Calculated properties

With r2SCAN+rVV10, we obtain for triclinic C16H12Cl2O4 (space group P-1, no. 2) an E_form of -0.25 eV per atom.
With r²SCAN, we obtain for RbFeRuAs2 (space group I-4m2) an E_form of -0.40 eV per atom.
With r²SCAN, we obtain for cubic LuGa3 (space group Pm-3m, no. 221) an E_form of -0.50 eV per atom. Experiment gives it a formation enthalpy of -0.541 eV/atom (high-temperature direct synthesis calorimetry).
With r2SCAN+rVV10, we obtain for tetragonal Cs2KMg2I7 (space group I4/mmm, no. 139) an E_form of -1.45 eV per atom.
Calculations on orthorhombic La4Se3S (space group Cmmm, no. 65) with r2SCAN+rVV10 yield an E_form of -2.32 eV per atom.
With r²SCAN, we obtain for CmIr3P (space group I4mm) an E_form of -0.81 eV per atom.
Calculations on tetragonal YFe2Al2C (space group P4/mmm, no. 123) with r²SCAN yield an E_form of -0.23 eV per atom.
Calculations on K2CuRhBr6 (space group Fm-3m) with r2SCAN+rVV10 yield an E_form of -1.04 eV per atom.
Calculations on monoclinic Hf3ZnN (space group C2/m, no. 12) with r²SCAN yield an E_form of -0.91 eV per atom.
Calculations on hexagonal Y3Rh2PdSn3 (space group P-62m, no. 189) with r²SCAN yield an E_form of -0.95 eV per atom.
Calculations on YPd4Zn3 (space group R-3m) with r²SCAN yield an E_form of -0.65 eV per atom.
Calculations on Ba3O2S (space group P-3m1) with r²SCAN yield an E_form of -2.57 eV per atom.
Calculations on trigonal Fr2PuF6 (space group P-3m1, no. 164) with r2SCAN+U yield an E_form of -3.51 eV per atom.
With r²SCAN, we obtain for monoclinic Pd2Pt2In (space group C2/c, no. 15) an E_form of -0.35 eV per atom.
With r²SCAN, we obtain for tetragonal Zr12TiZn3 (space group P4/mmm, no. 123) an E_form of -0.07 eV per atom.
With r²SCAN, we obtain for orthorhombic ScZnGa6 (space group Cmmm, no. 65) an E_form of -0.14 eV per atom.
With r2SCAN+rVV10, we obtain for Na2Pb2USe6 (space group C2/m) an E_form of -1.03 eV per atom.
Calculations on orthorhombic PbGa2O4 (space group Ama2, no. 40) with r²SCAN yield an E_form of -1.85 eV per atom.
With r2SCAN+rVV10, we obtain for triclinic C18H38FeN14Ni (space group P-1, no. 2) an E_form of -0.12 eV per atom.
With r2SCAN+rVV10, we obtain for monoclinic Sr2Pd3Bi2 (space group C2/m, no. 12) an E_form of -0.65 eV per atom.
With r²SCAN, we obtain for tetragonal Mn2Pd9Au (space group P4/mmm, no. 123) an E_form of -0.27 eV per atom.
With r2SCAN+rVV10, we obtain for triclinic C13H21Cl2FN2Pd (space group P-1, no. 2) an E_form of -0.17 eV per atom.
Calculations on rhombohedral CaAg4In2Ga (space group R-3m, no. 166) with r²SCAN yield an E_form of -0.12 eV per atom.
With r²SCAN, we obtain for tetragonal NbCoSi (space group P4/nmm, no. 129) an E_form of -0.65 eV per atom.
Calculations on monoclinic Cs2Zn2O3 (space group C2/m, no. 12) with r²SCAN yield an E_form of -1.47 eV per atom.
Calculations on monoclinic NaLi4AuO4 (space group C2/m, no. 12) with r²SCAN yield an E_form of -1.58 eV per atom.
Calculations on Ni15PdGe4 (space group P4/mmm) with r²SCAN yield an E_form of -0.17 eV per atom.
With r2SCAN+U, we obtain for AcCrRuO6 (space group C2) an E_form of -2.28 eV per atom.
Calculations on monoclinic Rb4PaF10 (space group C2/m, no. 12) with r²SCAN yield an E_form of -3.30 eV per atom.
With r²SCAN, we obtain for orthorhombic Cu3Si (space group Pmmn, no. 59) an E_form of -0.06 eV per atom. When Cu3Si (phase not stated) is measured, the formation enthalpy is -13.6 kJ/mol.
Calculations on BaCu4As2 (space group R-3m) with r²SCAN yield an E_form of -0.40 eV per atom.
Calculations on monoclinic Na2TeO4 (space group P2_1/c, no. 14) with r²SCAN yield an E_form of -1.55 eV per atom. In the lab, Na2TeO4 (phase not stated) shows a formation enthalpy of -1270.7 kJ/mol (298 K).